Simulation summary

FrAgCu2TeSe in Cm, (1,1) superlattice
functional: PBEsol+U+SOC
computed E_gap: 1.60 eV

Fr2Na3BrCl4 in Cm
functional: r2SCAN
CBM effective mass: 0.37 m_e

YHfRuAg in P4mm
functional: r2SCAN
average volume per atom: 20.0 Å3/atom

sodium nitrite (NaNO2) in Imm2
functional: SevenNet-0 (machine-learned potential)
average volume per atom: 13.8 Å3/atom
experiment: volume 13.92 Å³/atom (diffraction)

Mg3Ag2In in P4/mmm
functional: HSE06
remark: doubtful: it relaxed to a cell whose proportions differ from the given one's by over 8%
computed E_gap: 0.00 eV

B4NP2As in Pm
functional: PET-MAD-S 1.6 (machine-learned potential)
elastic Debye temperature θD: 769.4 K

AlIn3N2PAs in Cm
functional: PBEsol
average volume per atom: 19.3 Å3/atom

Co4Sb3AsS4 in P1
functional: PBEsol
remark: doubtful
CBM effective mass: 2.59 m_e

Ti2SnSe6 in P-3m1, in the unit cell of Hf2SnSe6
functional: r2SCAN+D3(BJ)
computed smallest valence-to-conduction band gap at the same k-point: 0.417 eV

YNbO4 in F-43m
functional: SevenNet-0+D3(BJ) (machine-learned potential)
longitudinal wave velocity of the polycrystalline aggregate: 5.497 km/s
polycrystalline shear wave velocity: 1.720 km/s
elastic Debye temperature θD: 181.6 K

ZrSi2C3 in Imm2, in the unit cell of TiSi2C3
functional: SevenNet-0 (machine-learned potential)
softest optical mode frequency at q = 0 (negative if unstable): 146.3 cm-1

HfZrSe2Te2 in Cm
functional: optB86b-vdW
near-Fermi-level density of states (DOS, window half-width ≈ 0.2 eV): 0.185 states/eV per atom

Mo2RuRh3Si2 in I4mm, -1.6% axial strain in the [110] direction
functional: r2SCAN
average volume per atom: 13.4 Å3/atom

MgInBr2Cl in P4/mmm, +1% axial strain in the [110] direction
functional: HSE06
average lateral strain: -0.261 %

Ti4Mo in C2/m
functional: optB86b-vdW
near-Fermi-level density of states (DOS, window half-width ≈ 0.2 eV): 1.408 states/eV per atom

HfTiPd2Cu2Al2 in P-4m2
functional: r2SCAN
room-temperature resistivity: 40.9 uOhm cm

BaCdOSe in P63mc, +1.5% equibiaxial strain in (0001), other strain components zero
functional: r2SCAN+D4
strain energy per atom: 4.691 meV atom⁻¹
average in-plane stress (tensile positive): 1.921 GPa

CdSnSe in P3m1
functional: AM05
near-Fermi-level density of states (DOS, window half-width ≈ 0.2 eV): 0.339 states/eV per atom
Fermi velocity averaged over the Fermi surface: 7.829 10⁵ m/s

Zr4CN3 in I4/mmm
functional: AM05
average volume per atom: 12.0 Å3/atom

KAlO3 in P4mm
functional: r2SCAN
formation energy per atom: -1.67 eV atom⁻¹

B5N4Sb in I-4
functional: HSE12s
computed E_gap: 3.58 eV

Hf2PbN in P63/mmc
functional: PBEsol
bulk modulus B0: 150 GPa

BaCuNiGa in R3m
functional: r2SCAN
formation energy per atom: -0.22 eV atom⁻¹

MgZr2Ge in P4/mmm
functional: r2SCAN
resistivity–mean free path product in the basal plane: 10.20 10⁻¹⁶ Ω m²
ρλ figure of merit for c-axis transport: 12.12 10⁻¹⁶ Ω m²

ditantalum pentoxide (Ta2O5) in Cmmm, +2% equibiaxial strain in (001), other strain components zero
functional: r2SCAN
strain energy per atom: 19.76 meV atom⁻¹
average in-plane stress (tensile positive): 10.90 GPa

Al4Pb in I4/m
functional: r2SCAN+rVV10
near-Fermi-level density of states (DOS, window half-width ≈ 0.2 eV): 0.422 states/eV per atom

YPtAuAg in I-4m2, +0.5% axial strain in the [001] direction
functional: LDA
near-Fermi-level density of states (DOS, window half-width ≈ 0.2 eV): 0.313 states/eV per atom
Fermi velocity averaged over the Fermi surface: 6.305 10⁵ m/s
strain energy per atom: 0.167 meV atom⁻¹
uniaxial stress σ (positive in tension): 0.690 GPa

KFeO3 in R3
functional: LDA+U
remark: doubtful
harmonic mean of the directional hole effective masses: 2.208 m_e

AlFBrI in R3m, in the unit cell of ScFBrI
functional: rVV10
computed smallest valence-to-conduction band gap at the same k-point: 0.790 eV

Sr2Sc3InO8 in Cm
functional: PBEsol
bulk modulus B0: 149 GPa

MgZnSeS in Cc
functional: r2SCAN
computed E_gap: 2.92 eV

LaAgCuAl3 in P-6m2
functional: r2SCAN
near-Fermi-level density of states (DOS, window half-width ≈ 0.2 eV): 0.281 states/eV per atom
polarization-averaged intraband plasma energy: 4.396 eV
ab-plane unscreened plasma frequency: 4.516 eV
ωp ∥ c: 4.146 eV
direction-averaged ρλ: 18.19 10⁻¹⁶ Ω m²
resistivity–mean free path product in the basal plane: 16.82 10⁻¹⁶ Ω m²